{"compound": "MgTa4Rh5", "space_group": "P4/mmm, no. 123", "system": "neutral Ta monovacancy (site 2 of 2), 40-atom cell, from the pure elements", "method": "DFT-PBEsol", "formation energy [eV]": 2.11}
{"compound": "ScRh2Pt", "space_group": "P4/mmm", "system": "Ti substituting for Sc, 1 in 8", "method": "DFT-PBEsol", "substitution energy [eV]": 0.00}
{"compound": "Ba2AuN", "space_group": "R-3m, no. 166", "system": "(11-20) face, 6.0 Å film", "method": "DFT-HSE06", "calculated smallest direct gap [eV]": 0.991}
{"compound": "Fe3PtNi2", "space_group": "Pmma", "method": "DFT-HSE06", "calculated band gap [eV]": 0.00}
{"compound": "MgBi2O6", "space_group": "P42/mnm", "system": "(001) surface, 4.9 Å film", "method": "GW (G0W0@r2SCAN)", "calculated band gap [eV]": 3.40, "expt.": "bulk MgBi2O6 (P42/mnm): band gap = 1.8 eV (powder, optical band gap)"}
{"compound": "Mg5Au4Ge", "space_group": "P4/mmm", "system": "(101) surface, 9.5 Å film", "method": "DFT-HSE06", "work function [eV]": 3.75}
{"compound": "Ta3W2Mo", "space_group": "Cmmm, no. 65", "system": "(010) face, 6.8 Å film", "method": "PBEsol+DMFT", "largest lasting moment of a d shell in the paramagnet [μB]": 0.156, "largest instantaneous moment of a d shell [μB]": 1.797, "mass enhancement of the quasiparticles": 1.033}
{"compound": "Ta2Ru3", "space_group": "I4/mmm, no. 139", "system": "neutral Ta monovacancy, 25-atom cell, Ru-rich", "method": "PET-MAD-S 1.6 (machine-learned potential)", "formation energy [eV]": 2.36}
{"compound": "B-V2O5", "space_group": "C2/c", "system": "Ru substituting for V, 1 in 8", "method": "DFT-HSE06", "remark": "doubtful: two programs disagree under PBEsol", "largest spin moment on one atom [μB]": 1.484}
{"compound": "TaCoTe5", "space_group": "Cmcm", "system": "sheet, 1 layer", "method": "DFT-r2SCAN", "density of states within about 0.2 eV of the Fermi level [states/eV per atom]": 0.482}
{"compound": "FeCoNi6", "space_group": "Cmcm, no. 63", "method": "DFT-HSE06", "remark": "doubtful: the run may have ended in a false, metastable or unconverged electronic or spin state", "density of states within about 0.4 eV of the Fermi level [states/eV per atom]": 0.334, "spin polarisation near the Fermi level [%]": -36.99}
{"compound": "D03 Fe3Ge", "method": "DFT-PBEsol", "lattice constant a [Å]": 5.656, "density [g/cm³]": 8.816, "mean distance to the nearest neighbour [Å]": 2.449, "shortest distance between two atoms [Å]": 2.449, "expt.": "Fe3Ge (Fm-3m): a = 5.77 Å (nanostructure, HAADF-STEM)"}
{"compound": "Cd8SSe7", "space_group": "P3m1", "method": "SOGGA11-X", "calculated widest gap near the Fermi level [eV]": 3.266, "calculated gap between filled and empty levels [eV]": 3.266}
{"compound": "Pd5Au4Ag2", "space_group": "P-1, no. 2", "method": "DFT-PBEsol", "density of states within about 0.4 eV of the Fermi level [states/eV per atom]": 0.701}
{"compound": "InBSb2", "space_group": "P3m1, no. 156", "method": "DFT-PBEsol", "volume [Å³/atom]": 25.3}
{"compound": "RaPtBiO6", "space_group": "P312, no. 149", "system": "neutral interstitial O, 27-atom cell", "method": "DFT-PBEsol", "density of states within about 0.4 eV of the Fermi level [states/eV per atom]": 0.675}
{"compound": "Hf2Ge", "space_group": "I4/mcm", "system": "Sb substituting for Hf, 1 in 16", "method": "DFT-HSE06", "substitution energy [eV]": 2.05}
{"compound": "Al3GaSb3As", "space_group": "R3m", "system": "Sn substituting for Ga, 1 in 4", "method": "DFT-r2SCAN", "substitution energy [eV]": 1.18}
{"compound": "TaWS3Se", "space_group": "Cm, no. 8", "system": "Sb dopant on a Ta site, 16.7% Sb", "method": "HSE06+D3(BJ)", "density of states within about 0.4 eV of the Fermi level [states/eV per atom]": 0.193}
{"compound": "TaNbWMo", "space_group": "Cmm2, no. 35", "method": "AM05", "density of states within about 0.4 eV of the Fermi level [states/eV per atom]": 0.705}
{"compound": "OsRuP4", "space_group": "P2/m", "method": "DFT-PBEsol", "remark": "without LO-TO splitting", "highest zone-center phonon frequency [cm-1]": 524}
{"compound": "Be2GeSiAsP3", "space_group": "P1, no. 1", "method": "DFT-r2SCAN", "mean electron effective mass [m_e]": 0.32}
{"compound": "LaRhGa", "space_group": "P4/nmm, no. 129", "system": "(100) face, 8.6 Å film", "method": "HSE12s", "calculated band gap [eV]": 0.00}
{"compound": "SrMnF6", "space_group": "R-3m, no. 166", "method": "DFT-PBEsol", "remark": "without LO-TO splitting", "highest zone-center phonon frequency [cm-1]": 615}